K7Li5Sb4O16 (P2) was studied in DFT (PBEsol) (remark: doubtful), where its directional harmonic mean hole mass ⟨1/mh*⟩⁻¹ equals 4.726 m_e.
HfTa4W5 (P4/mmm) (+3.6% shear strain between [100] and [001]) was studied in DFT (PBEsol), where its density of states within about 0.2 eV of the Fermi energy equals 0.864 states/eV per atom, its total energy per atom referenced to zero strain equals 6.103 meV per atom and its shear stress equals 3.065 GPa.
Cs2Zn2BiP (P-6m2) was studied in AM05 (remark: doubtful: it includes the strain energy of another functional's geometry), where its formation enthalpy equals -0.21 eV/atom.
CeFeSi (No. 129) (+2.25% biaxial strain in the (001) plane) was studied in DFT (PBEsol), where its spin polarisation of the electronic states near the Fermi level equals 35.02 %, its maximum local spin moment equals 0.227 μ_B, its total energy per atom referenced to zero strain equals 13.20 meV per atom and its avg. in-plane stress (+ = tension) equals 5.242 GPa.
CrCuS₃Sr (No. 11) (spins 90° spiral) was studied in DFT-LDA, where its magnetic moment equals 0.00 Bohr magnetons per atom.
Ir₅Ta (No. 12) (on the lattice of TaPt5) was studied in r2SCAN meta-GGA, where its avg. NN distance rNN equals 2.757 Å and its mean Ir-site bond distance (CN = 12) equals 2.801 Å.
Mg₄O₁₆Te₃W (No. 5) (-3% biaxial strain in the (001) plane) was studied in GLLB-SC (remark: doubtful), where its directional harmonic mean hole mass ⟨1/mh*⟩⁻¹ equals 5.145 m_e.
BaCa₂FInO₄ (No. 140) was studied in SevenNet-0 (machine-learned potential), where its compression modulus equals 80 GPa.
rock-salt YN (Fm-3m) was studied in DFT-LDA (remark: doubtful: the gap is so narrow that the bands may be crossed or inverted), where its theoretical VBM–CBM gap equals 0.02 eV. Experimentally, it has a band gap of 1.5 eV.
Within revTPSS, Mg6Te5Se (C2/m) (+1.2% shear strain between [001] and [010]) (remark: doubtful) is found to have a directional harmonic mean hole mass ⟨1/mh*⟩⁻¹ of 0.351 m_e.
Within PBEsol+DMFT, tetragonal CoLa₂O₄ (No. 139) is found to have a theoretical VBM–CBM gap of 0.00 eV.
Mn₅Ni (No. 38) was studied in DFT (PBEsol), where its density of states within about 0.2 eV of the Fermi energy equals 1.292 states/eV per atom.
Within PET-OMat-S (machine-learned potential), Al₂AsGa₂N₃ (No. 156) (-2.4% uniaxial strain along [0001]) is found to have a total energy per atom referenced to zero strain of 5.435 meV per atom and a stress along the uniaxial loading direction (positive for tension) of -5.372 GPa.
zinc-blende SiSn (+1.5% biaxial strain in the (111) plane) was studied in GW (G0W0 from r2SCAN), where its theoretical smallest valence-to-conduction band gap at the same k-point equals 1.047 eV.
CO2 (Pbcn) (at 1.5 GPa) was studied in r2SCAN+rVV10, where its me* equals 0.73 m_e.
Within DFT (PBEsol), Co₅Ti₃ (No. 65) (+1% uniaxial strain along [001]) is found to have a V/N of 11.8 Å³/atom.
Ta3Mo5 (Imm2) was studied in EAM (force field) (remark: without LO-TO splitting), where its ω_max(Γ) equals 250 cm^-1.
AuCs₄O₂RbTe (No. 123) (on the lattice of Cs4RbAuO2Se) was studied in TASK (remark: doubtful), where its directional harmonic mean hole mass ⟨1/mh*⟩⁻¹ equals 1.961 m_e.
chalcopyrite AgInS₂ (+0.75% biaxial strain in the (001) plane) was studied in r2SCAN meta-GGA, where its V/N equals 24.7 Å³/atom. When unstrained AgInS2 (I-42d) is measured, the volume is 24.16 Å³/atom (diffraction).
CoSn4 (P4/nbm) (-0.5% biaxial strain in the (001) plane) was studied in DFT (PBEsol), where its out-of-plane strain normal to (001) equals 0.185 %.
AuIr₂Zr (No. 123) (+2% uniaxial strain along [001], other dimensions held) was studied in vdW-DF, where its density of states within about 0.2 eV of the Fermi energy equals 0.798 states/eV per atom and its ⟨vF⟩ equals 3.285 10⁵ m/s.
GeN₈Si₂Sn₃ (No. 8) was studied in MVS, where its me* equals 0.29 m_e.
Within r2SCAN meta-GGA, Cu₄LiZr (No. 216) is found to have a density of states within about 0.2 eV of the Fermi energy of 0.548 states/eV per atom.
SnO (Pmn21) (-1.5% biaxial strain in the (100) plane) was studied in rev-vdW-DF2, where its V/N equals 18.5 Å³/atom. As measured, unstrained SnO (P4/nmm) has a volume of 17.48 Å³/atom (diffraction).
CNNb₂Ta₂ (No. 156) was studied in RPA@r2SCAN, where its formation enthalpy equals -0.77 eV/atom.
F₃Ga₂ (No. 12) was studied in r2SCAN meta-GGA, where its V/N equals 14.2 Å³/atom.
NiO (Fm-3m) (+1.6% biaxial strain in the (001) plane) was studied in DFT (PBEsol) (remark: not the ground state; doubtful), where its V/N equals 8.8 Å³/atom. Measurements on unstrained NiO (Fm-3m) find a volume of 9.08 Å³/atom (diffraction).
Within DFT (PBEsol), CoNiRhRu (No. 35) is found to have a magnetic moment of 0.60 Bohr magnetons per atom.
Au₂CdZn (No. 123) was studied in GAM, where its theoretical VBM–CBM gap equals 0.00 eV.
Ba₂O₅Pd₃ (No. 65) (at 20 GPa) was studied in PBEsol+DMFT, where its largest persistent d-electron local moment in the paramagnet equals 0.040 μ_B and its largest instantaneous d-electron local moment equals 0.802 μ_B.
Within DFT (PBEsol), Hg₂Mg₂Te₅Zn (No. 119) (+1% biaxial strain in the (001) plane) is found to have a directional harmonic mean hole mass ⟨1/mh*⟩⁻¹ of 0.169 m_e, a total energy per atom referenced to zero strain of 0.773 meV per atom and an avg. in-plane stress (+ = tension) of 0.396 GPa.
Ti3FeTe6 (R-3) was studied in PBEsol+DMFT, where its largest persistent d-electron local moment in the paramagnet equals 1.318 μ_B, its largest instantaneous d-electron local moment equals 2.052 μ_B and its mass enhancement factor equals 1.834.